Simulation summary

MS2 gives NaBiTe2 (P3m1) a computed min. direct gap of 1.075 eV.
LAK gives ordered W0.625Mo0.375 (P2) a mean density of states in a window of roughly ±0.2 eV centred on EF of 0.406 states/eV per atom.
rSCAN predicts that LiFeS2 (C2/m) has a net spin moment of 0.00 μ_B/atom.
Experimentally, CdTe (F-43m) has a volume of 34.01 Å³/atom (diffraction). PW91 predicts that CdTe (cadmium telluride) has a V/N of 35.7 Å^3/atom.
r2SCAN meta-GGA gives pyrite-type platinum diantimonide (Pa-3) a minimum optical phonon frequency ω_min at the Γ point (imaginary modes negative) of 79.36 cm⁻¹.
SevenNet-l3i5 (machine-learned potential) predicts that CoAgAl (F-43m) (remark: not the ground state) has an elastic stiffness constant C11 of 111.9 GPa, an elastic stiffness constant C12 of 122.8 GPa and an elastic stiffness constant C44 of -25.23 GPa.
PBE+D3(BJ) gives AgAuO (Cmme) (+1.6% uniaxial strain along [100]) a computed min. direct gap of 0.639 eV.
DFT (PBE) predicts that HfTa2C3 (C2/m) (-3% uniaxial strain along [010]) has a V/N of 11.4 Å^3/atom.
HSE06@PBE predicts that Pb2SnO3 (P21/m) ([100] axis strained uniaxially by -1.2%) has a computed min. direct gap of 2.611 eV.
PET-MAD-S 1.6 (machine-learned potential) gives ordered CoGe0.25Si0.75 (R3) a V/N of 10.8 Å^3/atom.
vdW-DF-cx gives CdPbAsCl (P3m1) (at 1.5 GPa) a computed bandgap of 0.00 eV.
SCAN predicts that W2CSi (R-3m) has a computed bandgap of 0.00 eV.